Computed values

With PBEsol, we obtain for YScFe$_4$ (F$\bar{4}$3m, No. 216) a magnetic moment per atom of 0.9 μ_B/atom. As measured, Ni0.75Pd0.25 (alloy, Fm-3m) at ambient pressure has a saturation moment per atom of 0.59 μB. With PBE, we obtain for Ni$_3$Pd (Cmmm, No. 65) (at 4 GPa) a magnetic moment per atom of 0.5 μ_B/atom. When unstrained FeCl2 (R-3m) is measured, the saturation moment per atom is 1.467 μB (single crystal, in a saturating field, 4.2 K, saturation magnetisation above the metamagnetic transition). With rSCAN, we obtain for FeCl$_2$ (C2/m, No. 12) (+3% biaxial strain parallel to (001)) (remark: not the ground state) a magnetic moment per atom of 0.0 μ_B/atom. Calculations on Mn$_2$Te$_3$ (R$\bar{3}$c, No. 167) (+1.6% biaxial strain parallel to (0001)) with r2SCAN yield a magnetic moment per atom of 0.0 μ_B/atom. Calculations on TiVO$_4$ (I$\bar{4}$m2, No. 119) (-3% biaxial strain parallel to (110)) with LAK yield a magnetic moment per atom of 0.2 μ_B/atom. With optB88-vdW, we obtain for FeIr3 (Pm-3m) (remark: not the ground state) a magnetic moment per atom of 0.8 μ_B/atom. Calculations on BaCoPO$_5$ (C2, No. 5) with r2SCAN yield a magnetic moment per atom of 0.2 μ_B/atom. With PBE, we obtain for FeSb$_3$ skutterudite a magnetic moment per atom of 0.2 μ_B/atom. With r2SCAN, we obtain for CaAgVF6 (P-31c) a magnetic moment per atom of 0.2 μ_B/atom. With LDA, we obtain for MnPt$_5$Ni$_6$ (P4/mmm, No. 123) a magnetic moment per atom of 0.7 μ_B/atom. Calculations on MnRuCo$_2$Sn$_2$ (P$\bar{3}$m1, No. 164) with PBE yield a magnetic moment per atom of 0.9 μ_B/atom. With PBE, we obtain for TaVCo (Amm2) a magnetic moment per atom of 0.0 μ_B/atom. Calculations on Sr2TiRuO6 (I4/m) (+2.4% biaxial strain in the (001) plane) with PBE yield a magnetic moment per atom of 0.2 μ_B/atom. With PBE+U, we obtain for AgFeTiO$_4$ (Imma, No. 74) a magnetic moment per atom of 0.0 μ_B/atom. With optB88-vdW, we obtain for MgZnFe2F10 (C2) (remark: not the ground state) a magnetic moment per atom of 0.7 μ_B/atom. With LDA, we obtain for ordered Cd$_{0.5}$Hg$_{0.5}$Ni$_2$O$_4$ (F$\bar{4}$3m, No. 216) a magnetic moment per atom of 0.2 μ_B/atom. With vdW-DF, we obtain for FeCoNi2 (Pmm2) a magnetic moment per atom of 1.4 μ_B/atom. With r2SCAN, we obtain for Co3Pd (Pmmm) a magnetic moment per atom of 1.5 μ_B/atom. With rSCAN, we obtain for LiMnAs (P4/nmm, No. 129) (+1% biaxial strain parallel to (001)) a magnetic moment per atom of 0.0 μ_B/atom. With PBEsol, we obtain for Ce$_2$RuBiO$_6$ (P4/mmm, No. 123) (remark: doubtful) a magnetic moment per atom of 0.1 μ_B/atom. Calculations on Li$_4$RuIrO$_6$ (C2, No. 5) (+1.6% biaxial strain parallel to (010)) with TPSS yield a magnetic moment per atom of 0.2 μ_B/atom. Calculations on LiLuCr2O6 (Pmn21) with PBE+U yield a magnetic moment per atom of 0.4 μ_B/atom. Calculations on MnSnSe3 (R3) (+2% uniaxial strain along [0001], other dimensions held) with HSE06 yield a magnetic moment per atom of 0.8 μ_B/atom. Calculations on VWSe4 (P-6m2) with vdW-DF2 yield a magnetic moment per atom of 0.2 μ_B/atom. With PBE, we obtain for Cr$_2$CoB (I$\bar{4}$, No. 82) a magnetic moment per atom of 0.0 μ_B/atom. In experiments on CoPt (P4/mmm) at ambient pressure, the net moment is 1.2 μB/atom. Calculations on fct CoPt (at 4.5 GPa) with PBE yield a magnetic moment per atom of 1.1 μ_B/atom. Calculations on NbMo$_2$CrN$_4$ (P2/m, No. 10) (+3% biaxial strain parallel to (100)) with LAK (remark: doubtful) yield a magnetic moment per atom of 0.2 μ_B/atom. With PBEsol, we obtain for IrCo$_3$ (R$\bar{3}$m, No. 166) a magnetic moment per atom of 1.3 μ_B/atom. Calculations on ordered WReSe$_{3.5}$Te$_{0.5}$ (P3m1, No. 156) with PBE+D3(BJ) yield a magnetic moment per atom of 0.1 μ_B/atom. Calculations on WReS4 (P-6m2) with rev-vdW-DF2 yield a magnetic moment per atom of 0.1 μ_B/atom. With rVV10, we obtain for TiFeTe4 (P2/m) (-2% biaxial strain in the (100) plane) a magnetic moment per atom of 0.0 μ_B/atom. With PBE, we obtain for Cs$_4$V$_2$S$_5$ (Cm, No. 8) (-2.4% biaxial strain parallel to (010)) a magnetic moment per atom of 0.4 μ_B/atom.